First-principles data

Compound, Symmetry, System, Functional, Remark, Result, lab value
tetragonal barium calcium titanium oxide BaCaTi2O6, "P4/mmm, tetragonal", "ε_[100] = +0.75%, uniaxial", rigid-ion Morse (force field), -, "energy relative to the unstrained cell 0.319 meV/atom; uniaxial stress, positive in tension 1.118 GPa", -
rhombohedral lanthanum yttrium oxide La3YO6, "R-3, rhombohedral", -3% (0001) biaxial strain, LDA (VWN), -, theoretical smallest direct gap 3.638 eV, -
CdI2, -, "sheet, -1.5% biaxial strain in its plane", PBEsol, -, mean distance to the nearest neighbour 2.962 Å; height between the outermost atoms 3.473 Å; shortest distance from Cd to its first shell of neighbours 2.962 Å; longest distance from Cd to its first shell of neighbours 2.962 Å, -
hexagonal Y-Pb compound Y5Pb3, "P63/mcm, hexagonal", "under biaxial strain of +3% in the (10-10) plane, other dimensions fixed", PBEsol, -, "density of states within about 0.4 eV of the Fermi level 0.705 states/eV per atom; energy relative to the unstrained cell 21.28 meV/atom; mean in-plane stress, positive in tension 3.894 GPa", -
orthorhombic Ta-W-Re compound Ta2W3Re, "Cmm2, orthorhombic", -, optB88-vdW, -, density of states within about 0.2 eV of the Fermi level 0.541 states/eV per atom, -
orthorhombic indium gallium nitride InGaN2, "Pmc21, orthorhombic", -, LDA, -, volume 13 Å³/atom, -
cubic BaFCl, "F-43m, cubic", at p = 2 GPa, LDA, -, volume 25 Å³/atom, BaFCl (P4/nmm) at ambient pressure: volume 23.56 Å³/atom (diffraction)
SbI3, -, sheet, PBEsol, -, hole mass (harmonic mean over directions) 1.661 m_e, -
monoclinic lanthanum scandium aluminum oxide LaScAl2O6, "P21/c, monoclinic", fixed LuScAl2O6 cell, PBEsol0, -, theoretical band gap 5.9 eV, -
cubic BaBiO3, Fm-3m, -, r2SCAN, -, formation energy -2.0 eV/atom, -
NaAlGe, F-43m, -, LDA, -, shear modulus (Hill average) 36.84 GPa; Young's modulus (Hill average) 89.56 GPa; elastic constant C11 111.7 GPa; elastic constant C12 22.86 GPa; elastic constant C44 32.49 GPa, -
hexagonal tantalum niobium carbide TaNbC2, "P-6m2, hexagonal", "uniaxial ε_[11-20] = +3%, ε⊥ = 0", PBE, -, "density of states within about 0.2 eV of the Fermi level 0.463 states/eV per atom; mean Fermi velocity 5.853 10⁵ m/s; uniaxial stress, positive in tension 9.000 GPa", -
NbN, Fm-3m, -, PBEsol, -, density of states within about 0.2 eV of the Fermi level 0.479 states/eV per atom; mean Fermi velocity 8.445 10⁵ m/s, -
orthorhombic barium titanium tin oxide Ba2TiSnO6, "Amm2, orthorhombic", "ε_[100] = +0.8%, uniaxial", optB88-vdW, -, theoretical band gap 1.6 eV, -
monoclinic yttrium scandium gallium nitride YScGa4N6, "Cm, monoclinic", +2.4% (001) biaxial strain, GLLB-SC, -, theoretical band gap 3.7 eV, -
rhombohedral GeSn3S7Te, "R3m, rhombohedral", -, SevenNet-0 (machine-learned potential), without LO-TO splitting, highest zone-center phonon frequency 294 cm-1, -
rhombohedral ScSbSe2Te, "R3m, rhombohedral", "uniaxial ε_[1-100] = +2.25%, ε⊥ = 0", r2SCAN+rVV10, -, mean electron effective mass 0.63 m_e, -
tetragonal InH2F, "P4/mmm, tetragonal", -1% (001) biaxial strain, PBEsol, -, lattice constant a 3.728 Å; lattice constant c 4.306 Å; density 3.769 g/cm³; mean distance to the nearest neighbour 1.936 Å; shortest distance from In to its first shell of neighbours 1.864 Å; longest distance from In to its first shell of neighbours 1.864 Å, -
orthorhombic MgCd4SSe4, "Imm2, orthorhombic", -, mBJ, -, theoretical smallest direct gap 2.252 eV, -
hexagonal Zn5C2Te, "P-62m, hexagonal", -3% (0001) biaxial strain, PW91, doubtful: the gap is so narrow that the bands may be crossed or inverted, theoretical smallest direct gap 0.557 eV, -
α-Ti, P63/mmc, -0.8% biaxial strain in the (0001) plane, PBE, -, strain normal to the (0001) plane 0.632 %, -
WRe2S3Se3, -, "2D slab, in-plane εxx = εyy = -1%", PBE, doubtful, ionization energy 4.4 eV, -
trigonal hafnium zirconium niobium sulfide Hf2ZrNbS8, "P-3m1, trigonal", -1% (0001) biaxial strain, PBE+D3(BJ), -, strain normal to the (0001) plane 0.335 %, -
cubic NaCrSiO4, "P213, cubic", -, PBE+U, -, lattice constant a 7.579 Å, -
gallium(III) nitride (GaN), -, -, PBEsol, -, elastic constant C33 384.1 GPa; elastic constant C44 92.13 GPa; Poisson's ratio (Hill average) 0.260; Vickers hardness (empirical estimate) 16.32 GPa; longitudinal speed of sound in a polycrystal 7.375 km/s; transverse speed of sound in a polycrystal 4.201 km/s, "C33 390 GPa (wurtzite, 298 K), C44 105 GPa (wurtzite, single crystal, bulk), Poisson's ratio 0.18 (single crystal, 298 K), Vickers hardness 12 GPa (wurtzite, single crystal, 2 N load, average, as-grown, Vickers indentation), longitudinal speed of sound 7.799 km/s (single crystal, average of measured single-crystal elastic constants), transverse speed of sound 4.444 km/s (single crystal, average of measured single-crystal elastic constants)"
α-calcium fluoride, -, -, PBE, -, bulk modulus 78 GPa, "bulk modulus 88 GPa (cubic, polycrystal, 293 K)"
trigonal Au2Ni2Pd2InGe, "P3m1, trigonal", at p = 6 GPa, PBEsol, -, lattice constant a 2.856 Å; lattice constant c 33.32 Å; density 12.86 g/cm³; mean distance to the nearest neighbour 2.559 Å; shortest distance from Pd to its first shell of neighbours 2.561 Å; longest distance from Pd to its first shell of neighbours 2.856 Å, -
tetragonal scandium zinc aluminum carbide ScZnAlC2, "P-4m2, tetragonal", at p = 4.5 GPa, PBEsol, -, lattice constant a 3.610 Å; lattice constant c 4.882 Å; density 4.210 g/cm³; mean distance to the nearest neighbour 2.177 Å; shortest distance from Zn to its first shell of neighbours 2.175 Å; longest distance from Zn to its first shell of neighbours 2.553 Å, -
NiAs-type chromium antimonide, -, -, PBEsol, -, lattice constant a 3.946 Å; lattice constant c 5.729 Å; density 7.469 g/cm³; mean distance to the nearest neighbour 2.691 Å; shortest distance from Cr to its first shell of neighbours 2.691 Å; longest distance from Cr to its first shell of neighbours 2.865 Å, "a = 4.11, c = 5.46 Å (NiAs type), density 7.11 g/cm³"
rhombohedral scandium bismuth iron oxide ScBi2FeO6, "R3, rhombohedral", "ε_[0001] = -0.75%, uniaxial", PBEsol, not the ground state, mean transverse strain 0.129 %, -
tetragonal silver lithium fluoride Ag2Li3F5, "I4/mmm, tetragonal", at p = 3 GPa, PBEsol, -, theoretical band gap 0.0 eV, -
Cd4SSeTe2, Pm, -2.4% biaxial strain in the (001) plane, PBEsol, -, lattice constant a 7.035 Å; lattice constant b 4.295 Å; lattice constant c 7.824 Å; density 5.730 g/cm³; mean distance to the nearest neighbour 2.611 Å; shortest distance from Cd to its first shell of neighbours 2.507 Å, -